{"formula": "LiCd2AlSe4", "sg": "I-4", "xc": "r2SCAN", "average volume per atom [Å³/atom]": 25.7}
{"formula": "CdPb3SSe3", "sg": "Amm2", "case": "Amm2 order", "xc": "SevenNet-l3i5 (machine-learned potential)", "average volume per atom [Å³/atom]": 28.2}
{"formula": "ZnCdHg4S2Se4", "sg": "Cm, no. 8", "xc": "HSE06", "average volume per atom [Å³/atom]": 27.1}
{"formula": "Heusler Co2MnGa", "case": "-2.4% uniaxial strain along [110]", "xc": "MACE-MPA-0 (machine-learned potential)", "average volume per atom [Å³/atom]": 11.7}
{"formula": "Sc4RuPd2Zn", "sg": "R-3m", "xc": "PBEsol", "average volume per atom [Å³/atom]": 17.2}
{"formula": "Nb4Au", "sg": "Fmmm, no. 69", "case": "+1.2% uniaxial strain along [001]", "xc": "r2SCAN", "average volume per atom [Å³/atom]": 17.8}
{"formula": "NbRu3", "sg": "I4/mmm, no. 139", "case": "-1.2% uniaxial strain along [001]", "xc": "MS1", "average volume per atom [Å³/atom]": 14.4}
{"formula": "Ba2CaScTi2O9", "sg": "P-3m1, no. 164", "xc": "HSEsol", "average volume per atom [Å³/atom]": 12.5}
{"formula": "ordered Hf0.75Zr0.25Fe", "sg": "P4/mmm, no. 123", "xc": "PBEsol", "average volume per atom [Å³/atom]": 14.9}
{"formula": "AgAu3Sn", "sg": "C2/c, no. 15", "xc": "LDA", "average volume per atom [Å³/atom]": 17.7}
{"formula": "BiAs3Se6", "sg": "P21/m", "case": "-1.5% biaxial strain in the (001) plane", "xc": "HSE06", "average volume per atom [Å³/atom]": 27.0}
{"formula": "Zr4Ni", "sg": "I4/mmm, no. 139", "xc": "PBEsol", "average volume per atom [Å³/atom]": 19.6}
{"formula": "C6H6Se4", "sg": "P21, no. 4", "case": "at 2 GPa", "xc": "r²SCAN+D3(BJ)", "average volume per atom [Å³/atom]": 12.3}
{"formula": "Fe6In2SnSb", "sg": "P-6m2, no. 187", "case": "no spin", "xc": "PBEsol", "average volume per atom [Å³/atom]": 15.0}
{"formula": "Hf2PdSb3", "sg": "P-4m2, no. 115", "xc": "PBEsol", "average volume per atom [Å³/atom]": 21.5}
{"formula": "Bi2TeO6", "sg": "Cmce, no. 64", "case": "at 3 GPa", "xc": "r2SCAN", "average volume per atom [Å³/atom]": 13.1}
{"formula": "Ti6NbAl5", "sg": "Cmmm, no. 65", "xc": "PBEsol", "average volume per atom [Å³/atom]": 16.0}
{"formula": "boron triiodide", "sg": "P63/m, no. 176", "case": "at 2 GPa", "measured": "BI3 (P63/m) at ambient pressure: volume 38.48 Å³/atom (diffraction)", "xc": "r²SCAN+D3(BJ)", "average volume per atom [Å³/atom]": 33.1}
{"formula": "Rh2CoPtAl4", "sg": "R-3m", "case": "+2% biaxial strain in the (0001) plane", "xc": "HSE06", "remark": "doubtful", "average volume per atom [Å³/atom]": 13.6}
{"formula": "SbIn3S4Te2", "sg": "Cm, no. 8", "case": "-1.6% uniaxial strain along [001]", "xc": "r2SCAN", "average volume per atom [Å³/atom]": 32.6}
{"formula": "Ir12Co2Ru", "sg": "I4/m, no. 87", "xc": "r2SCAN", "average volume per atom [Å³/atom]": 13.9}
{"formula": "SnSi4O9", "sg": "C2, no. 5", "xc": "PBEsol", "average volume per atom [Å³/atom]": 11.1}
{"formula": "HfZrMg4", "sg": "Immm", "xc": "MACE-MPA-0 (machine-learned potential)", "average volume per atom [Å³/atom]": 21.7}
{"formula": "LiAg2Cl3", "sg": "Cmmm, no. 65", "xc": "PBEsol", "remark": "doubtful: it relaxed to a cell whose proportions differ from the given one's by over 8%", "average volume per atom [Å³/atom]": 19.4}
{"formula": "Al6GaP4As3", "sg": "R3m, no. 160", "case": "+0.8% biaxial strain in the (0001) plane", "xc": "PET-MAD-S 1.6 (machine-learned potential)", "average volume per atom [Å³/atom]": 21.8}
{"formula": "Al3Sb2As", "sg": "Cmcm, no. 63", "xc": "PET-MAD-S 1.6 (machine-learned potential)", "average volume per atom [Å³/atom]": 21.7}
{"formula": "C4H15B11Br6Si", "sg": "P-1, no. 2", "measured": "volume 13.51 Å³/atom (150 K, diffraction)", "xc": "rVV10", "average volume per atom [Å³/atom]": 13.0}
{"formula": "C12H8N4O2", "sg": "C2/m, no. 12", "measured": "volume 9.90 Å³/atom (173 K, diffraction)", "xc": "HSE06+D3(BJ)", "average volume per atom [Å³/atom]": 9.7}
{"formula": "Pb3Be3S2Se4", "sg": "Cm, no. 8", "case": "-0.75% uniaxial strain along [010]", "xc": "PBEsol", "average volume per atom [Å³/atom]": 24.2}
{"formula": "TiRhPtCu", "sg": "Pmmm, no. 47", "case": "at 3 GPa", "xc": "r²SCAN+D3(BJ)-ATM", "average volume per atom [Å³/atom]": 13.5}
{"formula": "VTi5C6", "sg": "C2/m, no. 12", "case": "-0.75% biaxial strain in the (100) plane", "xc": "PBEsol", "average volume per atom [Å³/atom]": 9.6}
{"formula": "lanthanum diarsenide", "sg": "Cmmm, no. 65", "measured": "LaAs2 (Cc): volume 24.90 Å³/atom (295 K, diffraction)", "xc": "SevenNet-l3i5 (machine-learned potential)", "remark": "doubtful: it relaxed to a cell whose proportions differ from the given one's by over 8%", "average volume per atom [Å³/atom]": 24.6}